DFT results

DFT (PBEsol) predicts that Hf3TiAuZn in Cm, no. 8 has an E_form of -0.31 eV atom⁻¹. optB86b-vdW gives InSb in Pmmn, no. 59 (remark: doubtful: it includes the strain energy of another functional's geometry) an E_form of 0.01 eV atom⁻¹. Experimentally, InSb (cubic, F-43m) has a formation enthalpy of -30.5 kJ/mol (298 K). DFT (PBE) predicts that C54 TiSi2 (remark: doubtful: it includes the strain energy of another functional's geometry) has an E_form of -0.55 eV atom⁻¹. Experiment gives it a formation enthalpy of -160 kJ/mol (mass spectrometry). DFT (r2SCAN) gives HfZrGe2O8 in P2, no. 3 (remark: doubtful: it includes the strain energy of another functional's geometry) an E_form of -2.72 eV atom⁻¹. DFT (PBE) predicts that TiMoC in P3m1 has an E_form of -0.49 eV atom⁻¹. r2SCAN+D4 gives an isolated sheet of Al2TeSe (remark: doubtful: it includes the strain energy of another functional's geometry) an E_form of -0.57 eV atom⁻¹. MACE-MPA-0 (machine-learned potential) predicts that MoAg in P21/m, no. 11 has an E_form of 0.41 eV atom⁻¹. DFT (r2SCAN) gives TiCoGe in P-62m, no. 189 (remark: doubtful: it includes the strain energy of another functional's geometry) an E_form of -0.57 eV atom⁻¹. PET-OMAD-S (machine-learned potential) gives Si5GeC2 in I-42m, no. 121 an E_form of 0.22 eV atom⁻¹. DFT (PBEsol) gives CdAgAsO4 in Cmcm, no. 63 an E_form of -1.03 eV atom⁻¹. DFT (PBEsol) gives SrHfZn4Sb4 in P2/m, no. 10 an E_form of -0.21 eV atom⁻¹. DFT (r2SCAN) gives ScAl2InO6 in R3, no. 146 (remark: doubtful: it includes the strain energy of another functional's geometry) an E_form of -3.07 eV atom⁻¹.